When rhombohedral BiTi₂As (R3̄m) (with the lattice vectors of Zr₂BiAs) is calculated with HSE06 hybrid DFT, the density of states within about 0.2 eV of the Fermi energy is 0.541 states/eV per atom, the average Fermi velocity is 3.376 10⁵ m/s, the Hill shear modulus is 23.46 GPa, the Young's modulus (Voigt–Reuss–Hill average) is 60.35 GPa, the elastic modulus C11 is 82.94 GPa and the elastic modulus C12 is 44.79 GPa.

We ran r2SCAN meta-GGA on NbRuCoIr (F-43m) and found that its density ρ is 12.73 g/cm³, its mean nearest-neighbour distance is 2.662 Å, its unit cell dimension a is 6.147 Å and its average Ir-site bond length (8 nearest neighbors) is 2.662 Å.

When monoclinic WMnSr₂O₆ (P2₁/c) ((100)-plane biaxial strain: +1.6%) is calculated with HSE06 hybrid DFT (remark: not the ground state), the calculated bandgap energy is 2.72 eV.

When tetragonal Fe₂CrCSn (P4/mmm) is calculated with DFT-LDA, the density of states within about 0.2 eV of the Fermi energy is 0.744 states/eV per atom, the spin polarization P close to the Fermi level is -32.33 % and the maximum atom-resolved spin moment is 1.554 μ_B.

We ran r2SCANh on rock-salt cadmium(II) sulfide (Fm3̄m) (at 5 gigapascals) and found that its mean atomic volume is 19.2 Å3/atom. Experimentally, CdS (F-43m) at ambient pressure has a volume of 24.81 Å³/atom (diffraction).

When NaIBr (Cm) is calculated with DFT (PBEsol) (remark: doubtful), the electron band mass is 0.28 m_e.

We ran HSE06+D3 on rhombohedral ordered In₀.₂₅Ga₀.₇₅Se (R3m) (with the lattice vectors of InGa₃S₄) and found that its calculated direct gap E_g,dir is 2.256 eV.

We ran PBEsol+DMFT on rhombohedral RhCoH₆ (R3̄) and found that its max. long-lived d moment (PM state) is 0.054 μ_B, its largest instantaneous d-shell moment m_inst is 1.234 μ_B and its quasiparticle mass renormalisation is 1.189.